According to MACE-MPA-0 (machine-learned potential), NbMo7 in P4/mmm, #123 (under 10 GPa) has a volume of 15.5 Å^3/atom.

According to r2SCAN meta-GGA, PuAl3 in Pm-3m (+3% biaxial strain in the (001) plane) has a volume of 19.6 Å^3/atom.

According to r2SCAN+D3(BJ), Sb4SSe3Te2 in R3m, #160 has a volume of 28.2 Å^3/atom.

According to r2SCAN meta-GGA, BaAu2Al2 in P4/nmm, #129 (under 0.5 GPa) has a volume of 22.5 Å^3/atom.

At the GGA-PBEsol level, D022 TaAl3 in I4/mmm shows a volume of 15.6 Å^3/atom. Measurements on it find a volume of 15.75 Å³/atom (293 K, diffraction).

At the PET-OMat-S (machine-learned potential) level, Au5Sn in R32 (+1.5% biaxial strain in the (0001) plane) shows a volume of 19.1 Å^3/atom. Experiment gives unstrained Au5Sn (R32) a volume of 17.88 Å³/atom (diffraction).

At the GGA-PBEsol level, ZnInPTe in R3m, #160 shows a volume of 26.6 Å^3/atom.

According to HSE06 hybrid DFT, RaMgBiH in P3m1, #156 has a volume of 28.1 Å^3/atom.

According to GGA-PBEsol, Mg3S2Te in P-3m1 (-3% uniaxial strain along [11-20]) has a volume of 19.7 Å^3/atom.

According to PET-OMat-S (machine-learned potential), La6GeTe3S2 in C2/m has a volume of 30.6 Å^3/atom.

According to SevenNet-l3i5 (machine-learned potential), Fe7Pd9 in I4/mmm, #139 (remark: not the ground state; doubtful: it relaxed to a cell whose proportions differ from the given one's by over 8%) has a volume of 14.1 Å^3/atom.

According to SevenNet-0 (machine-learned potential), MnRh2Pd6 in C2/m (remark: not the ground state) has a volume of 15.0 Å^3/atom.